DFT results

hexagonal CaAuSb (P63mc) | hybrid DFT (HSE06) (remark: doubtful: it includes the strain energy of another functional's geometry) | E_f -0.88 eV/atom
Sc2O2S (P-3m1), -3% uniaxial strain along [0001] | WC | computed smallest direct gap 2.890 eV
orthorhombic Se (Cmcm) | HSE06+D3 | computed smallest direct gap 1.634 eV [measured: Se (P3221): smallest direct gap = 1.95 eV (at an unstated temperature)]
MnNi2O6 (P-31m) | DFT (PBEsol) | net magnetic moment μ 0.33 Bohr magnetons per atom
rhombohedral Mg3In2Se6 (R3) | DFT (PBEsol) | V/N 27.6 Å^3/atom
fluorite-type PtSn2 (Fm-3m) | SCAN | DOS within ~0.2 eV of E_F 0.307 states/eV per atom | average Fermi velocity 9.121 10⁵ m/s
monoclinic Co2P2SeS (P21) | LDA+U | bulk modulus 173 GPa
trigonal Cd4SSe2Te (P3m1) | DFT-LDA | E_f -0.51 eV/atom
trigonal BaCaZn2Ge2 (P-3m1) | DFT (r2SCAN) (remark: doubtful) | ω_p ∥ c 0.863 eV | c-axis resistivity scaling figure of merit (ρ_0λ) 201.6 10⁻¹⁶ Ω m²
purple plague (AuAl2) (Fm-3m), -1% biaxial strain in the (111) plane | hybrid DFT (HSE06) | DOS within ~0.2 eV of E_F 0.264 states/eV per atom | average Fermi velocity 12.24 10⁵ m/s | energy difference ΔE with respect to the unstrained lattice 1.546 meV per atom | average in-plane normal stress (+ tensile, − compressive) -1.412 GPa
trigonal ScGa4AlSb6 (P3m1) | DFT (r2SCAN) | electron effective mass m* 0.45 mₑ
tetragonal Ag3GeS4 (I-42m) | DFT (PBEsol) | E_f -0.18 eV/atom
rhombohedral In2S3 (R-3m) | r2SCAN+rVV10 | V/N 22.4 Å^3/atom [measured: In2S3 (R-3c): volume = 21.83 Å³/atom (diffraction)]
hexagonal W2RhC (P63/mmc) | MACE-MPA-0 (machine-learned potential) | G_Hill 101.2 GPa | Young's modulus (Voigt–Reuss–Hill average) 266.8 GPa | C11 325.3 GPa | C12 146.4 GPa | C13 218.6 GPa | C33 462.4 GPa
GaB2NP2 (P3m1) | BLYP | V/N 12.4 Å^3/atom
orthorhombic TaNbMo8 (Cmmm) | DFT (r2SCAN) | E_f -0.09 eV/atom
hexagonal SrPdSb (P-6m2) | LAK | V/N 28.3 Å^3/atom
hexagonal FeGeN2 (P63/mmc) | DFT (r2SCAN) | cell length a 2.821 Å | c lattice constant 11.80 Å | density 6.389 g/cm^3 | nearest-neighbor distance averaged over all atoms 1.919 Å
hexagonal MgRh5 (P-62m), (0001) plane strained biaxially by +2% | DFT (r2SCAN) | perpendicular strain ε_⊥ along the (0001) normal -1.375 %
monoclinic Mg2Sc2MoWO8 (C2/m), at a pressure of 15 GPa | DFT (r2SCAN) (remark: not the ground state) | lowest zone-centre optic mode frequency (negative when imaginary) -307.6 cm^-1
tetragonal Hg2STe (P-4m2), (001) plane strained biaxially by +2% | DFT (r2SCAN) | perpendicular strain ε_⊥ along the (001) normal -3.008 %
cubic TiMnRhPb (F-43m) | MACE-MPA-0 (machine-learned potential) | bulk modulus 121 GPa
tetragonal Cu2FeI4 (I-42m) | HSE03 | net magnetic moment μ 0.00 Bohr magnetons per atom
MgHg4S4Se (R3m), -1.6% biaxial strain in the (0001) plane | r2SCAN+D3(BJ) | computed energy band gap 0.23 eV